Simulation summary

Experimentally, AuCu (phase not stated) has a formation enthalpy of -4.46 kcal/mol, or -0.0967 eV/atom (298.15 K). AuCu (space group P-6m2, hexagonal) was studied in PBEsol (remark: doubtful: it includes the strain energy of another functional's geometry), where its formation energy from the elements equals 0.05 eV per atom.

Rb2TeBr3Cl3 (space group Fmm2) was studied in PBE (remark: doubtful: it includes the strain energy of another functional's geometry), where its formation energy from the elements equals -1.18 eV per atom.

Within RPBE, a sheet of HfTeS$_2$ (space group P2$_1$/m, monoclinic) (1 layer) (remark: doubtful: it includes the strain energy of another functional's geometry) is found to have a formation energy from the elements of -0.96 eV per atom.

PbCd4Se5 (space group Imm2) was studied in PBE, where its formation energy from the elements equals -0.56 eV per atom.

orthorhombic palladium monogermanide was studied in r2SCAN (remark: doubtful: it includes the strain energy of another functional's geometry), where its formation energy from the elements equals -0.42 eV per atom.

Within r2SCAN+rVV10, a sheet of TaS2 (space group R-3m) (1 layer) (remark: doubtful: it includes the strain energy of another functional's geometry) is found to have a formation energy from the elements of -1.16 eV per atom.

AlInGa2SbAs3 (space group Pm) was studied in r2SCAN, where its formation energy from the elements equals -0.39 eV per atom.

Within PBE, YAl$_3$N$_4$ (space group Cmmm, orthorhombic) is found to have a formation energy from the elements of -1.11 eV per atom.

Bi4S3Se3 (space group C2/m) was studied in MACE-MPA-0+D3(BJ) (machine-learned potential), where its formation energy from the elements equals -0.47 eV per atom.

Within PBEsol, B$_4$PN$_3$ (space group P-43m, cubic) is found to have a formation energy from the elements of -0.67 eV per atom.

PdNiSi (space group P-62m, hexagonal) was studied in r2SCAN (remark: doubtful: it includes the strain energy of another functional's geometry), where its formation energy from the elements equals -0.61 eV per atom.

Pt$_4$Se$_7$Te (space group Cm, monoclinic) was studied in PET-MAD-S 1.6 (machine-learned potential) (remark: doubtful: it includes the strain energy of another functional's geometry), where its formation energy from the elements equals -0.42 eV per atom.

Within SevenNet-0 (machine-learned potential), CsRbNa2H4O4 (space group Cm) is found to have a formation energy from the elements of -1.30 eV per atom.

In experiments on Na2S (Fm-3m), the formation enthalpy is -365 kJ/mol (298 K, thermochemical tables). Within LDA, Na2S (space group Fm-3m) is found to have a formation energy from the elements of -1.16 eV per atom.

SnSi$_3$C$_4$ (space group P3m1, trigonal) was studied in PET-MAD-S 1.6 (machine-learned potential), where its formation energy from the elements equals 0.07 eV per atom.

Within SevenNet-0 (machine-learned potential), Ge2Bi2S2Te3 (space group Cm) is found to have a formation energy from the elements of -0.18 eV per atom.

orthorhombic cesium lead tribromide was studied in PBE, where its formation energy from the elements equals -1.42 eV per atom.

Experimentally, SiO2 (P3221) has a formation enthalpy of -3.1461 eV/atom (low-quartz, 298 K). Within PBE, α-quartz SiO2 (space group P3221) (remark: doubtful: it includes the strain energy of another functional's geometry) is found to have a formation energy from the elements of -2.68 eV per atom.

SnPb$_3$SSe$_2$Te (space group Pmmm, orthorhombic) was studied in PBEsol, where its formation energy from the elements equals -0.46 eV per atom.

Within MACE-MPA-0 (machine-learned potential), Ni$_4$GeSi (space group Pmn2$_1$, orthorhombic) is found to have a formation energy from the elements of -0.43 eV per atom.

Within PBE, CdHgZn$_2$S$_4$ (space group Cm, monoclinic) (remark: doubtful: it includes the strain energy of another functional's geometry) is found to have a formation energy from the elements of -0.62 eV per atom.

Within PBE+D3(BJ)+SOC, La$_3$In (space group Fm-3m, cubic) (remark: doubtful: it includes the strain energy of another functional's geometry) is found to have a formation energy from the elements of -0.17 eV per atom.

Within rev-vdW-DF2, AlB2-type LuB2 (space group P6/mmm) is found to have a formation energy from the elements of -0.76 eV per atom.

In experiments on LiCl (Fm-3m), the formation enthalpy is -408.6 kJ/mol, or -2.117 eV/atom (298 K). B1 lithium chloride was studied in PBEsol, where its formation energy from the elements equals -1.89 eV per atom.